Calculated properties

1. C16 Zr₂Ni: GGA-PBEsol density of states within about 0.4 eV of the Fermi level 1.184 states/eV per atom
2. beta-Si3N4 (P63/m), (0001) surface, 5.9 Å film: GGA-PBE surface energy 2.57 J/m2; vs measured: Si3N4 (phase not stated): mean surface energy = 1.8 J/m² (powder, clean, not oxidised)
3. NaHS(010) slab (P2₁/m), 9.0 Å film: HSE calculated smallest direct gap 4.236 eV
4. In₅AlAsNSb₄ (Pm): r2SCAN+D3(BJ) (remark: doubtful: it includes the strain energy of another functional's geometry) energy of mixing from In5AlAs2Sb4 and In5AlN2Sb4 in the Pm structure 19.89 meV/atom
5. Ti2PtPdSi2 (Pmn21): MACE-MPA-0 (machine-learned potential) (remark: without LO-TO splitting) highest zone-center phonon frequency 374 cm-1
6. Cd3Hg2S4Se (R3m), (11-20) surface, 8.5 Å film: GGA-PBE mean distance to the nearest neighbour 2.519 Å, distance between the film's outermost nuclei 7.077 Å, shortest distance between two atoms 2.486 Å
7. MgHg₂S₂Se(112̄0) slab (P3m1), 8.4 Å film: r2SCAN+D4 (remark: doubtful: it includes the strain energy of another functional's geometry) surface energy 0.39 J/m2
8. In2AlPAs2 (Cm), (010) surface, 8.4 Å film: HSE06@PBE calculated band gap 1.87 eV
9. Al₂CTe(112̄0) slab (R3m), 7.2 Å film: HSE electron affinity 3.62 eV
10. H-LaBO3 (P21/m), (010) surface, 5.1 Å film: HSE calculated band gap 5.25 eV
11. NbW₄(110) slab (I4/mmm), 4.5 Å film: GGA-PBEsol density of states within about 0.2 eV of the Fermi level 1.115 states/eV per atom
12. TiMoC(112̄0) slab (P3m1), 4.5 Å film: GGA-PBE work function 3.46 eV
13. MgZnAl₄O₈ (F4̄3m), neutral oxygen vacancy defect (next to 3 Al and 1 Zn), 28-atom cell: PBE0@PBE calculated widest gap near the Fermi level 4.395 eV, calculated gap between filled and empty levels 4.395 eV
14. ThGaSi (I4̄m2): MACE-MPA-0 (machine-learned potential) bulk modulus 107 GPa
15. orthorhombic PtGe(001) slab, 12.1 Å film: r²SCAN calculated band gap 0.00 eV; vs measured: bulk PtGe (Pnma): band gap = 0 eV (a metal, no gap)
16. InGaSSe (R3m): PBE+D3 volume 25.8 Å³/atom
17. Cs₂PtCl₃F₃ (Fmm2): r²SCAN (remark: doubtful) mean electron effective mass 1.14 m_e
18. A-type Lu₂O₃ (P3̄m1): GGA-PBEsol volume 12.5 Å³/atom; vs measured: Lu2O3 (I213): volume = 13.94 Å³/atom (diffraction)
19. GeSi₂O₆ (C222): GGA-PBEsol (remark: doubtful: it includes the strain energy of another functional's geometry) formation energy -2.46 eV/atom
20. W₃Pd₃Si₂Ge (P6̄): PET-OMat-S (machine-learned potential) formation energy -0.07 eV/atom
21. GeSi5N8 (I-4), neutral Ge-on-Si antisite (site 2 of 2), 28-atom cell, from the pure elements: GGA-PBE formation energy 2.46 eV
22. wurtzite SiC(101̄0) slab, 13.3 Å film, hydrogen-capped: HSE06@PBE calculated band gap 3.59 eV; vs measured: bulk SiC (2H, P63mc): band gap = 3.2 eV
23. ordered W₀.₅Mo₀.₅Si₂(001) slab (I4₁/amd), 7.8 Å film: GGA-PBE (remark: doubtful: it includes the strain energy of another functional's geometry) surface energy 2.40 J/m2
24. YCuAs2 (P4/nmm), (100) surface, 3.9 Å film: GGA-PBEsol work function 4.35 eV